[r²SCAN+D4] delta-titanium dihydride [No. 225]: V/N = 7.0 A^3/atom [expt.: volume = 7.42 Å³/atom (diffraction)]
[BLYP] cubic rubidium hexaiodotellurate(IV): V/N = 53.2 A^3/atom
[B3LYP] ErSi2 [P6/mmm]: V/N = 19.3 A^3/atom
[MS2] osmium(VIII) oxide [No. 15]: V/N = 17.4 A^3/atom [expt.: OsO4 (C2): volume = 16.43 Å³/atom (diffraction)]
[HSE06+D3] Li₂EuGeS₄ [No. 121]: V/N = 19.5 A^3/atom
[r²SCAN, at 300 K with vibrations] scheelite-type calcium tungsten oxide: V/N = 13.2 A^3/atom [expt.: volume = 13.03 Å³/atom (diffraction)]
[r²SCAN-L] demicheleite-(I) (BiSI) [Pnma]: V/N = 32.6 A^3/atom [expt.: volume = 29.62 Å³/atom (diffraction)]
[PBE] BaV₂O₆·H₂O [No. 19]: V/N = 14.5 A^3/atom
[PBE] manganese(II) orthosilicate olivine: V/N = 11.8 A^3/atom [expt.: volume = 11.62 Å³/atom (diffraction)]
[vdW-DF-cx] L12 FeNi₃: V/N = 10.7 A^3/atom [expt.: volume = 11.14 Å³/atom (diffraction)]
[HSE06] CaZn₂P₂ [No. 164]: V/N = 19.3 A^3/atom [expt.: volume = 19.31 Å³/atom (diffraction)]
[HSEsol] B2 TmCd: V/N = 24.2 A^3/atom [expt.: volume = 24.21 Å³/atom (diffraction)]
[revPBE+D3] potassium triniobate [No. 63]: V/N = 15.3 A^3/atom [expt.: volume = 14.91 Å³/atom (diffraction)]
[r2SCAN] Ni₄B₃ [No. 62]: V/N = 8.2 A^3/atom [expt.: volume = 8.36 Å³/atom (diffraction)]
[r2SCAN] Pt₂Al₃ [No. 164]: V/N = 16.0 A^3/atom
[BLYP] Pb₂VO₂(SeO₃)₂Cl [No. 4]: V/N = 17.9 A^3/atom [expt.: volume = 15.75 Å³/atom (293 K, diffraction)]
[r²SCAN+D4] NaInTe₂ [No. 140]: V/N = 31.2 A^3/atom [expt.: volume = 31.53 Å³/atom (diffraction)]
[LAK] B2 ScRu [No. 221]: V/N = 17.0 A^3/atom [expt.: volume = 16.43 Å³/atom (diffraction)]
[r²SCAN+D3] C-type lanthanum(III) oxide: V/N = 18.3 A^3/atom [expt.: volume = 18.62 Å³/atom (diffraction)]
[RPBE] trinickel boride [No. 62]: V/N = 9.7 A^3/atom [expt.: volume = 9.48 Å³/atom (293 K, diffraction)]
[B3LYP] C16 Zr₂Ni: V/N = 18.8 A^3/atom [expt.: volume = 18.32 Å³/atom (diffraction)]
[RPBE] thorium oxide sulfide [No. 129]: V/N = 18.3 A^3/atom [expt.: volume = 17.62 Å³/atom (100 K, diffraction)]
[AM05] anatase titania: V/N = 11.3 A^3/atom [expt.: volume = 12.01 Å³/atom (diffraction)]
[rVV10] Magnéli phase W₁₀O₂₉: V/N = 14.3 A^3/atom [expt.: volume = 13.67 Å³/atom (diffraction)]